Calculated properties

At the DFT (r2SCAN) level, tantalum substituting for molybdenum (next to 8 Mo) in Mo₃Re (No. 123) (16.7% Ta) shows a N(E) within ~0.4 eV of E_F of 0.651 states/eV per atom.

According to DFT-PBEsol, Nb₂W₂Mo (No. 139) has a N(E) within ~0.4 eV of E_F of 0.509 states/eV per atom.

At the optB88-vdW level, Be₂MnCo (1 1 0) (No. 225) (3.7 Å film) shows a magnetic moment of 0.98 Bohr magnetons per atom.

According to PET-OMAD-S+D3(BJ) (machine-learned potential), Cd₂SSe (112̄0) (No. 160) (8.4 Å film) has a γ_surf of 0.58 J m-2.

At the DFT-PBEsol level, GeSiO₄ (1 1 0) (No. 20) (15.0 Å film) shows an average nearest-neighbor distance of 1.646 Å, a distance between the top and bottom atomic planes of the slab of 13.83 Å and a minimum nearest-neighbour distance of 1.603 Å.

At the DFT-PBE level, Al substituting for Si (next to 3 Ge and 1 Si) in SiGe (P3m1) (1 in 12) shows an a-axis lattice constant of 3.970 Å, a cell parameter along the c axis of 9.761 Å, a ⟨d_NN⟩ (dopant site, 4-fold coordination) of 2.461 Å and a relative variation of the volume per atom of 0.940 %.

According to DFT-PBE, manganese substituting for copper in chalcopyrite CuInS₂ (1 in 8) has an a-axis lattice constant of 5.605 Å, a cell parameter along the c axis of 11.28 Å, a ⟨d_NN⟩ (dopant site, 4-fold coordination) of 2.393 Å and a relative variation of the volume per atom of 1.718 %.

At the SevenNet-0 (machine-learned potential) level, oxygen substituting for nitrogen (next to 2 Hf and 4 Ti) in HfTiN₂ (No. 123) (1 in 16) shows an energy of substitution of -1.23 eV.

At the DFT-PBEsol level, the (100) surface of Co2ZrSi2 (I4/mmm) (3.7 Å film) shows a γ_surf of 2.65 J m-2.

At the DFT-PBEsol level, HfTi₂N₃ (No. 164) shows a N(E) within ~0.2 eV of E_F of 0.371 states/eV per atom.

At the PBE+D3(BJ) level, KLaC₂O₆ (1 0 0) (No. 31) (10.2 Å film) (remark: doubtful: it includes the strain energy of another functional's geometry) shows a γ_surf of 0.90 J m-2.

At the DFT (r2SCAN) level, WRu₃O₈ (No. 47) shows a N(E) within ~0.4 eV of E_F of 0.659 states/eV per atom.

According to MACE-MPA-0 (machine-learned potential), YAl₃P₄ (No. 8) has an atomic volume of 22.9 Å3/atom.

At the DFT-PBE level, In₂SeS (1 0 0) (No. 31) (4.1 Å film) shows a conduction band minimum below the vacuum level of 4.46 eV.

At the DFT-PBE level, the (11-20) surface of wurtzite InN (P63mc) (7.1 Å film) shows an average nearest-neighbor distance of 2.117 Å, a distance between the top and bottom atomic planes of the slab of 5.442 Å and a minimum nearest-neighbour distance of 2.079 Å.

According to DFT-PBEsol, CdZnO₂ (112̄0) (No. 160) (5.0 Å film) has an ionization energy of 5.70 eV.

At the DFT-PBE level, Li₂GeWO₆ (No. 148) (remark: without LO-TO splitting) shows a highest optical phonon frequency at Γ of 864 cm-1.

At the DFT-PBE level, oxygen substituting for nitrogen in TaWN₂ (No. 187) (25% O) shows a N(E) within ~0.4 eV of E_F of 0.311 states/eV per atom.

According to DFT-PBEsol, a 2D sheet of MoO₃-II (3 layers) has a theoretical smallest direct gap of 2.787 eV. Experimentally, MoO3 (orthorhombic alpha-MoO3, Pnma) has a smallest direct gap of 3.2 eV (nanostructure, diffuse reflectance spectroscopy).

According to DFT (LDA), a 2D sheet of berndtite (SnS₂) (No. 164) (3 layers) has a direction-averaged hole mass m_h (harmonic mean) of 1.951 mₑ.

According to PBE+D3(BJ), a neutral tellurium vacancy (next to 3 Nb) in NbWS₂Te₂ (No. 156) (24-atom cell) (remark: doubtful) has a N(E) within ~0.4 eV of E_F of 0.284 states/eV per atom.

At the HSE06@PBE level, a (1 1 1)-oriented surface of cubic diamond (C) (16.5 Å film, hydrogen-capped) shows a theoretical smallest direct gap of 3.251 eV. Experiment gives bulk C (diamond, Fd-3m) a smallest direct gap of 7.3 eV (Γ25'v to Γ15c).

According to rev-vdW-DF2, a 2D sheet of SnZrF₆ (No. 13) (1 layer) has an average nearest-neighbor distance of 2.075 Å, a thickness d from the bottommost to the topmost atom of 4.421 Å, an a-axis lattice constant of 6.607 Å and a cell length b of 7.084 Å.

According to DFT-PBE, the (11-20) surface of CdZnSeTe (P3m1) (6.5 Å film) has a conduction band minimum below the vacuum level of 3.86 eV.